When MoLa6O12 in R-3 is calculated with DFT (LDA), the hole effective mass (harmonic mean over directions) is 2.837 m0.
We ran DFT-HSE06 on CsBC in P6_3/mmc (remark: doubtful: it includes the strain energy of another functional's geometry) and found that its ΔHf is 0.8 eV/atom.
We ran PET-OMat-S (machine-learned potential) on Ca3PBr3 in Pm-3m (-0.5% uniaxial strain along [001]) and found that its average volume per atom is 29 Å3/atom.
We ran PET-OMat-S (machine-learned potential) on ZrNb3Ti4Ge4 in Amm2 and found that its Hill shear modulus is 72.01 GPa, its modulus of elasticity (Hill average) is 184.4 GPa, its highest Γ-point phonon frequency of the simulation cell is 342.9 cm⁻¹, its E_mix (ref. NbTiGe and ZrTiGe, both I4/mmm) is -1.784 meV atom⁻¹, its polycrystalline Poisson's ratio ν (Hill average) is 0.280 and its polycrystalline longitudinal sound velocity is 5.824 km s⁻¹.
We ran AM05+U on Y2Lu3Mg in P4/mmm and found that its average volume per atom is 28 Å3/atom.
We ran PET-MAD-S 1.6 (machine-learned potential) on Zn5BeS4Te2 in Cm and found that its bulk modulus K is 66 GPa.
We ran optB86b-vdW on Zr2MgC in R3m (on the lattice of MgTi2C) and found that its electronic DOS in a window of about ±0.2 eV centered on the Fermi energy is 0.732 states/eV per atom and its mean Fermi velocity ⟨vF⟩ is 2.836 10⁵ m/s.
We ran DFT (LDA) on MoTiS3Se in P3m1 (remark: doubtful: it includes the strain energy of another functional's geometry) and found that its ΔHf is -1.1 eV/atom.
When Sc3S2 in R-3m (-1.2% uniaxial strain along [0001]) is calculated with SCAN+rVV10, the electronic DOS in a window of about ±0.2 eV centered on the Fermi energy is 0.842 states/eV per atom.
We ran DFT-r2SCAN on Mg3SSe2 in Immm (at 10 GPa) and found that its lattice parameter a is 3.659 Å, its b is 5.182 Å, its c-axis length is 10.99 Å, its density is 4.191 g/cm³, its mean NN distance is 2.559 Å and its min. S–1NN distance is 2.525 Å.
We ran MS0 on aluminium monotelluride in I4/mcm and found that its ΔHf is -0.2 eV/atom.
We ran DFT-r2SCAN on CoLaBaSe4 in I4mm and found that its electronic DOS in a window of about ±0.2 eV centered on the Fermi energy is 0.336 states/eV per atom.
When AgK2SbO4 in I-4 (+2% biaxial strain in the (001) plane, other dimensions held) is calculated with DFT-PBEsol, the lowest optical phonon frequency at Γ (imaginary shown as negative) is -37.08 cm⁻¹.
We ran DFT-PBEsol on RuNiMgGa in F-43m and found that its second-order elastic constant C44 is 99.10 GPa, its isotropically averaged Drude plasma energy is 5.150 eV, its ⟨ρλ⟩ (orientational average) is 11.13 10⁻¹⁶ Ω m², its polycrystalline Poisson's ratio ν (Hill average) is 0.288, its polycrystalline longitudinal sound velocity is 5.759 km s⁻¹ and its speed of sound (shear waves, polycrystal) is 3.140 km s⁻¹.
We ran rVV10 on SnHf2S2Se4 in P3m1 (-1.5% biaxial strain in the (0001) plane) and found that its lowest optical phonon frequency at Γ (imaginary shown as negative) is 17.65 cm⁻¹.
When Au2AsPO8 in C2 (+1.2% uniaxial strain along [010]) is calculated with DFT-HSE06, the computed VBM–CBM gap is 3.6 eV.
We ran vdW-DF3-opt2 on Si3C in P-4m2 (+1.6% biaxial strain in the (001) plane, other dimensions held) and found that its electronic DOS in a window of about ±0.2 eV centered on the Fermi energy is 0.094 states/eV per atom, its elastic strain energy is 6.195 meV atom⁻¹ and its mean biaxial stress (tension positive) is 4.218 GPa.
We ran DFT-HSE06 on AuSr2As in Fm-3m (on the lattice of Ba2AuAs) (remark: without LO-TO splitting) and found that its highest-frequency Γ mode without LO–TO splitting is 103 cm⁻¹.
When CuLaSb in P-6m2 is calculated with rev-vdW-DF2, the computed VBM–CBM gap is 0.0 eV.
When aluminum(II) oxide in Immm is calculated with DD-r²SCANH, the computed smallest valence-to-conduction band gap at the same k-point is 3.834 eV.
We ran PET-OMAD-S (machine-learned potential) on PdMoNb in P4/nmm and found that its ΔHf is -0.2 eV/atom.
We ran SCAN+rVV10 on AlZn2Ca2 in Immm and found that its electronic DOS in a window of about ±0.2 eV centered on the Fermi energy is 0.432 states/eV per atom.
When calcite CaCO3 in R-3c (+2.25% biaxial strain in the (10-10) plane) is calculated with DFT-r2SCAN (remark: without LO-TO splitting), the highest-frequency Γ mode without LO–TO splitting is 1435 cm⁻¹. Experimentally, CaCO3 (calcite, R-3c) has a highest zone-centre phonon of 1440 cm⁻¹ (powder, film, micro-Raman).
When AgPtY2 in Fm-3m is calculated with LAK, the ΔHf is -0.8 eV/atom.
We ran TASK on Nb5Ru3 in P4/mmm and found that its electronic DOS in a window of about ±0.2 eV centered on the Fermi energy is 1.068 states/eV per atom.
When Ag3Pt in Pm-3m (+1% biaxial strain in the (111) plane) is calculated with DFT-HSE06, the electronic DOS in a window of about ±0.2 eV centered on the Fermi energy is 0.249 states/eV per atom, the mean Fermi velocity ⟨vF⟩ is 11.09 10⁵ m/s, the elastic strain energy is 1.844 meV atom⁻¹ and the mean biaxial stress (tension positive) is 1.868 GPa.
We ran DFT-PBEsol on V6PtMg in Pm-3 and found that its ΔHf is 0.0 eV/atom.
When Zn2Sc2Zr in I4/mmm (on the lattice of Mg2Sc2Zr) is calculated with DFT-r2SCAN, the basal-plane resistivity due to electron-phonon scattering at 300 K is 70.16 μΩ-cm, the e-ph resistivity at 300 K (I ∥ c) is 135.2 μΩ-cm, the electron-phonon coupling constant λ is 0.797 and the average distance an electron travels between collisions at 300 K is 2.369 nm.
We ran CAM-B3LYP on Hg2Cu4SiGeS8 in Pm (+1% uniaxial strain along [100]) and found that its computed smallest valence-to-conduction band gap at the same k-point is 4.268 eV.
When GaPdPt2 in P4/mmm is calculated with PET-OMat-S (machine-learned potential), the bulk modulus K is 182 GPa.
We ran DFT-PBEsol on Zn2IrMg in I4/mmm and found that its electronic DOS in a window of about ±0.2 eV centered on the Fermi energy is 0.351 states/eV per atom, its mean Fermi velocity ⟨vF⟩ is 6.932 10⁵ m/s, its Hill shear modulus is 55.64 GPa, its modulus of elasticity (Hill average) is 147.1 GPa, its second-order elastic constant C11 is 167.4 GPa and its second-order elastic constant C12 is 120.6 GPa.
When Al2InBN4 in P-42m (+3% biaxial strain in the (001) plane) is calculated with DFT-r2SCAN, the computed smallest valence-to-conduction band gap at the same k-point is 2.192 eV.